Computed values

BiTaO4 (bismuth orthotantalate) (space group I41/amd) / PBEsol / energy relative to the Cmmm phase: 10.04 meV atom⁻¹
Cu3Ge (tricopper germanide) (space group P-6m2), +1.5% equibiaxial strain in (0001), other strain components zero / PBEsol / electronic density of states near the Fermi level (within about 0.2 eV): 0.291 states/eV per atom / Fermi-surface average of v_F: 9.779 10⁵ m/s / half-trace of the in-plane stress tensor (compression negative): 3.954 GPa
ScTaO4 (space group Cmmm) / PBEsol / heat of formation: -3.24 eV/atom
ScAlN2 (space group P4/mmm) / GW (G0W0@PBE) / calculated energy band gap: 1.82 eV
zinc-blende AlP (space group F-43m), +3% biaxial strain in the (111) plane, other dimensions held / PBEsol / softest optical mode frequency at q = 0 (negative if unstable): 399.4 cm⁻¹ / mean high-frequency relative permittivity: 8.478 / mean long-wavelength refractive index: 2.912 / linear birefringence (e-ray index minus o-ray index): -0.038 [experimental value: unstrained AlP (F-43m): electronic permittivity 7.54; unstrained AlP (zincblende, F-43m): refractive index 3 (at 500 nm)]
Sc2O3 (scandium sesquioxide) (space group R-3m), lattice parameters set to V2O3 values / PBEsol / calculated lowest direct band-gap energy E_dir: 2.186 eV [experimental value: unstrained Sc2O3 (Ia-3): band gap 6.3 eV]
Au3CuSn4 (space group Pmma), +3% [001] uniaxial strain / PBEsol / a-axis length: 5.432 Å / unit cell dimension b: 4.137 Å / c-axis length: 15.41 Å / volumetric mass density: 10.83 g/cm³ / average nearest-neighbour interatomic distance: 2.741 Å / smallest first-neighbour distance of copper: 2.671 Å
LiAlSn2P4 (space group I-4), external pressure of 1.5 GPa / PBE+D3(BJ) / calculated lowest direct band-gap energy E_dir: 1.369 eV
beta-gallium mononitride / r2SCAN+rVV10 / G_VRH: 112.1 GPa / aggregate Young's modulus Y (VRH): 283.5 GPa [experimental value: GaN (F-43m): Young's modulus 293 GPa (film, Berkovich nanoindentation); GaN (hexagonal, P63mc): shear modulus 121 GPa (Voigt average of measured single-crystal stiffnesses)]
NbMoS2Se2 (space group P3m1) / HSE06 / calculated energy band gap: 0.00 eV
Ni4SiGe3 (space group Pm), +3% equibiaxial strain in (100), other strain components zero / PBEsol (remark: doubtful) / E_strain: 22.45 meV atom⁻¹
Ta5NbN6 (space group P-6), +2.4% [11-20] uniaxial strain / PET-OMAD-S (machine-learned potential) / E_strain: 7.497 meV atom⁻¹ / uniaxial stress (+ tensile, − compressive): 9.060 GPa
Y2AlP3 (space group P-6m2) / WC (remark: doubtful: it includes the strain energy of another functional's geometry) / heat of formation: -1.04 eV/atom
SrCaZr2O6 (space group Cmmm) / PBE+U / atomic volume: 13.8 Å^3/atom
ReMoS4, two-dimensional crystal, +1.6% in-plane uniaxial strain perpendicular to the shortest lattice vector, other dimensions fixed / PBEsol / vacuum work function: 4.56 eV
Sc4InN5 (space group I4/m), +1% biaxial strain in the (001) plane / HSE06 / calculated lowest direct band-gap energy E_dir: 2.575 eV